CdMg₃ZnS₂Te₃ (space group No. 8), -2.4% biaxial strain in the (001) plane / r2SCAN / longest distance from Te to its first shell of neighbours: 2.832 Å / strain normal to the (001) plane: 2.746 %
ScZrCoZn (space group P4mm) / r2SCAN (remark: without LO-TO splitting) / top optical phonon: 246 cm-1
CdBr₃ (space group No. 5) / HSE06 (remark: doubtful: it relaxed to a cell whose proportions differ from the given one's by over 8%) / volume: 41.3 Å³/atom
Cu₂Ag₂Zn (space group No. 139), on the lattice of Pd2Ag2Zn / PET-OMat-S (machine-learned potential) (remark: without LO-TO splitting) / top optical phonon: 166 cm-1
MgSnF₆ (space group No. 148) / r²SCAN+SOC / energy of formation: -2.79 eV/atom
SrZnO₂ (space group No. 166), at 3 GPa / DD-RSH-CAM / computed band gap: 5.62 eV; vs expt.: SrZnO2 (Pnma): band gap = 3.95 eV (nanostructure, optical absorption edge)
Zr4HfRu (space group P4/mmm) / optB88-vdW / energy of formation: -0.21 eV/atom
SrCaPI (space group R3m) / PET-OMAD-S (machine-learned potential) / energy of formation: -1.50 eV/atom
Sr₂Ni₂In₃Sn₃ (space group No. 5) / MACE-MPA-0 (machine-learned potential) / transverse speed of sound in a polycrystal: 1.825 km/s / elastic Debye temperature: 207.5 K
L11 PtPd (space group R-3m) / rev-vdW-DF2 / volume: 15.2 Å³/atom
Fe₂CoGe (space group No. 12) / r²SCAN+rVV10 / net moment: 1.80 μB/atom; vs expt.: Fe2CoGe (F-43m): saturation moment per atom = 1.25 μB (polycrystal, 5 K, SQUID magnetometry at 5 T)
Ba₂Lu₂O₅ (space group No. 123) / r2SCAN (remark: doubtful) / hole mass (harmonic mean over directions): 1.379 m_e
RbMgAgTe₂ (space group No. 119) / GW (G0W0 from HSE06) / computed band gap: 2.83 eV
SnGe (space group Imm2), +1.12% shear strain between [010] and [100] / PBEsol / lowest optical phonon at the zone centre (negative if imaginary): 31.53 cm⁻¹
Cs2SrCaBr6 (space group Fm-3m) / r2SCAN / computed smallest direct gap: 5.045 eV
Y₂PdTe (space group No. 166) / SevenNet-0 (machine-learned potential) / energy of formation: -1.12 eV/atom
Cd₂HgSe₂Te (space group No. 8) / PET-OMAD-S (machine-learned potential) / volume: 30.3 Å³/atom
Cd₇Se₃Te₄ (space group No. 160) / r2SCAN / density: 5.613 g/cm³ / mean distance to the nearest neighbour: 2.729 Å / lattice constant a: 4.511 Å / lattice constant c: 77.27 Å / mean distance from the Cd site to its 4 nearest neighbours: 2.764 Å
CsRbPdH₂ (space group No. 160) / PET-OMat-S (machine-learned potential) / elastic constant C44: 4.98 GPa / Poisson's ratio (Hill average): 0.337 / longitudinal speed of sound in a polycrystal: 2.229 km/s / transverse speed of sound in a polycrystal: 1.105 km/s / elastic Debye temperature: 116.5 K
TlInO₂ (space group No. 166) / PBEsol+D3 / energy of formation: -1.28 eV/atom
Mg₃HfTi₂Ir₃Ga₃ (space group No. 44) / r2SCAN / highest zone-centre vibration of the computed cell: 367.8 cm⁻¹ / energy of mixing from MgTiIrGa and MgHfIrGa in the F-43m structure: 1.188 meV/atom
N₂S₃O₂ (space group No. 15), at 8 GPa / HSE06+D3(BJ) / computed band gap: 1.76 eV
Nb₂AsP (space group No. 44) / HISS / volume: 16.3 Å³/atom
Ga₃AlSb₃As (space group No. 6) / r2SCAN / mean distance from Sb to its 4 nearest neighbours: 2.641 Å / mean distance from As to its 4 nearest neighbours: 2.529 Å